MnAlGe [I4mm] by rSCAN -> average volume per atom 12.7 Å³ per atom; vs measured: MnAlGe (P4/nmm): volume = 15.15 Å³/atom (diffraction)
ZrSnPt2Se8 [P1], +2% equibiaxial strain in (001) by GW (G₀W₀@r2SCAN) -> computed minimum direct energy gap 1.596 eV
1T-platinum(IV) sulfide [P-3m1] by rev-vdW-DF2 -> bulk elastic modulus 52 GPa
Cu2ZnSi2 [C2/m], +2% equibiaxial strain in (001) by LDA -> computed band gap 0.00 eV
MgTi3Ru4 [R-3m], +2% equibiaxial strain in (0001) by r2SCAN+SOC -> average volume per atom 14.7 Å³ per atom
UPdAs2 [P4/nmm] by PET-OMat-S (machine-learned potential) -> formation energy per atom -0.65 eV per atom
C17H22B10 [P-1] by HSE06+D3(BJ) (remark: doubtful: the cell isn't fully relaxed) -> average volume per atom 9.1 Å³ per atom; vs measured: volume = 9.63 Å³/atom (293 K, diffraction)
Cd2SeTe, sheet by rev-vdW-DF2 -> work function Φ 5.12 eV
Nb6MnMg [Pm-3], using the Nb6MnAl cell parameters by r2SCAN -> vL (polycrystal) 5.715 km/s, S-wave velocity of the polycrystalline material 2.639 km/s, elastic-constant Debye temperature TD 345.7 K
Sr2Ta2O7 (strontium pyrotantalate) [Cmc21], ε = +1.5% along [010], all other strain components zero by HSE06 -> computed minimum direct energy gap 4.371 eV; vs measured: unstrained Sr2Ta2O7 (Cmcm): band gap = 4.6 eV (powder)
NaBrI6 [R-3m] by HSE06 -> conduction-band effective mass 0.21 m0
double perovskite barium yttrium niobate, uniaxial strain ∥ [111]: -0.5% by PBEsol (remark: doubtful) -> conduction-band effective mass 0.65 m0
Sn5STe4 [R3m], +2% equibiaxial strain in (11-20) by PBEsol -> elastic strain energy 4.840 meV/atom, direction-averaged in-plane stress σip (positive for tension) 1.318 GPa
Cu3Al [P63/mmc], -1.5% equibiaxial strain in (10-10) by PBEsol -> average DOS within approximately ±0.2 eV of the Fermi level 0.308 states/eV per atom, elastic strain energy 4.129 meV/atom, direction-averaged in-plane stress σip (positive for tension) -3.832 GPa
In4P3Bi [I-42m] by PET-OMAD-S (machine-learned potential) -> stiffness matrix element C44 33.21 GPa, VRH Poisson's ratio 0.296, vL (polycrystal) 3.913 km/s, S-wave velocity of the polycrystalline material 2.107 km/s, elastic-constant Debye temperature TD 230.6 K
Cd5SSeTe3 [R3m] by r2SCAN -> average volume per atom 31.9 Å³ per atom
La2FeO4 [Fmmm] by CHGNet 0.3.0 (machine-learned potential) -> bulk elastic modulus 130 GPa
Pt2P [P4/mmm] by MACE-MPA-0 (machine-learned potential) -> bulk elastic modulus 171 GPa
CuAg2N [C2/m] by MACE-MPA-0 (machine-learned potential) -> G_VRH 18.59 GPa, Hill Young's modulus EH 52.32 GPa, VRH Poisson's ratio 0.407, vL (polycrystal) 3.720 km/s, S-wave velocity of the polycrystalline material 1.471 km/s, elastic-constant Debye temperature TD 205.1 K
In2Al3N5 [C2/m] by r2SCAN (remark: doubtful) -> conduction-band effective mass 0.25 m0
Ti2MnIr2PdAl2 [P-4m2], +1.6% equibiaxial strain in (001) by PBEsol -> average DOS within approximately ±0.2 eV of the Fermi level 0.359 states/eV per atom, direction-averaged in-plane stress σip (positive for tension) 3.688 GPa
hexagonal calcium dihydride, starting from the Cmcm structure by PBEsol -> formation energy per atom -0.58 eV per atom; vs measured: CaH2 (Pnma): formation enthalpy = -186.2 kJ/mol, or -0.6433 eV/atom (298 K)
Fe11Si [Cmmm], under an applied pressure of 9 GPa by r2SCAN -> average volume per atom 11.0 Å³ per atom
Cd5HgSe4Te2 [P3m1] by PBEsol -> G_VRH 13.74 GPa, Hill Young's modulus EH 37.59 GPa, stiffness matrix element C11 66.81 GPa, stiffness matrix element C12 41.06 GPa, stiffness matrix element C13 33.72 GPa, stiffness matrix element C33 76.67 GPa